compound, space group, case, experiment, method, remark, result
ordered Cd0.25Hg0.25Zn0.5S, #8, pressurized to 2 GPa, -, HSE, without LO-TO splitting, highest zone-center phonon frequency 328 cm⁻¹
Mg2Ru2P, #127, -, -, TM, -, density of states within about 0.2 eV of the Fermi level 0.332 states/eV per atom
CaPbCdO2I2, Cm, -, -, MS-B86bl, doubtful, hole mass (harmonic mean over directions) 1.521 m_e
Ag3Sb, #59, -, volume = 19.03 Å³/atom (diffraction), r2SCAN+D4, -, volume 19.1 Å³ per atom
Sn3NiN, #63, -, -, GGA-PBEsol, -, formation energy 0.16 eV per atom
RbLaO2, #166, -, volume = 19.82 Å³/atom (diffraction), r2SCAN+D3(BJ), -, volume 19.5 Å³ per atom
Mg2BeS3, #9, -, -, HSE, -, computed smallest direct gap 4.617 eV
Ti6GaSi, P-6m2, -, -, PET-OMat-S (machine-learned potential), -, volume 16.0 Å³ per atom
NbPd2Zn3, #99, -, -, MACE-MPA-0 (machine-learned potential), -, formation energy -0.33 eV per atom
BaAgBi, P63/mmc, -, volume = 32.39 Å³/atom (diffraction), DFT-LDA, -, volume 30.9 Å³ per atom
YZn3Ru2, Cmmm, -, -, PET-OMat-S (machine-learned potential), -, volume 17.0 Å³ per atom
HgPtCl6, #12, uniaxial [001] strain of +3%, -, RS-DDH, -, computed smallest direct gap 3.196 eV
BaPdP, #194, -, -, GGA-PBEsol, -, volume 23.5 Å³ per atom
hexagonal close-packed aluminium, -, -, -, DFT-LDA, without LO-TO splitting, highest zone-center phonon frequency 318 cm⁻¹
Mg2HgO3, #166, -, -, GGA-PBEsol, -, hole mass (harmonic mean over directions) 1.095 m_e; shear modulus (Hill average) 33.29 GPa; Young's modulus (Hill average) 91.56 GPa; elastic constant C11 191.4 GPa; elastic constant C12 67.57 GPa
rock-salt titanium(IV) carbide, -, uniaxial [111] strain of -1%, -, MEAM (force field), -, lowest optical phonon at the zone centre (negative if imaginary) 689.5 cm⁻¹
SrInGeH, #156, -, -, MGGAC, -, mean electron effective mass 0.28 electron masses
Ca2InO3F, #129, -, -, r²SCAN, -, lowest optical phonon at the zone centre (negative if imaginary) -152.1 cm⁻¹
scandium monosulphide, #187, -, ScS (Fm-3m): volume = 17.23 Å³/atom (diffraction), HSE, -, volume 17.9 Å³ per atom
NiAuAgIn2, #156, -, -, GGA-PBEsol, without LO-TO splitting, highest zone-center phonon frequency 198 cm⁻¹
RbCdSbCl6, #149, -, -, GGA-PBEsol, -, mean electronic relative permittivity 3.170; long-wavelength refractive index (mean over directions) 1.781; birefringence (extraordinary less ordinary index) -0.188
Y2NBi, #129, biaxially strained by -2% in the (110) plane, -, r²SCAN, without LO-TO splitting, highest zone-center phonon frequency 521 cm⁻¹
TiTaRu4Al2, #123, -, -, r²SCAN, -, formation energy -0.84 eV per atom
ordered W0.5Mo0.5S2, #187, uniaxial [11-20] strain of -1%, -, r2SCAN+D3(BJ), -, "energy relative to the unstrained cell 1.394 meV/atom; uniaxial stress, positive in tension -2.400 GPa"
SrCa3Sb8, Cm, -, -, GGA-PBEsol, -, mean distance from Sr to its 10 nearest neighbours 3.393 Å; mean distance from Ca to its 10 nearest neighbours 3.349 Å
ordered ZrSi0.5Ge0.5O4, #119, "ε_biax = +2% in the (110) plane, all other strains zero", -, r2SCANh, -, computed smallest direct gap 6.134 eV
Rb2ZrCl2I4, #12, -, -, DD-r2SCANH+SOC, -, computed smallest direct gap 4.037 eV
TeSe2, R-3m, -, -, HSE, -, computed band gap 0.40 eV
rhombohedral BiFeO3, R3c, -, "volume = 12.40 Å³/atom (10 K, diffraction)", r²SCAN, -, volume 12.4 Å³ per atom
Ga2Al5P4Sb3, #160, biaxially strained by +4.5% in the (11-20) plane, -, r²SCAN, -, lattice constant a 4.192 Å; lattice constant c 73.34 Å; density 3.527 g/cm³; mean distance to the nearest neighbour 2.495 Å; shortest distance from Sb to its first shell of neighbours 2.610 Å; longest distance from Sb to its first shell of neighbours 2.772 Å
HfMoSn2S8, #12, biaxially strained by -0.75% in the (010) plane, -, r²SCAN, without LO-TO splitting, highest zone-center phonon frequency 342 cm⁻¹
ordered PtSe0.5S0.5, #69, uniaxial [100] strain of -1.5%, -, GGA-PBEsol, -, "energy relative to the unstrained cell 1.788 meV/atom; uniaxial stress, positive in tension -1.917 GPa"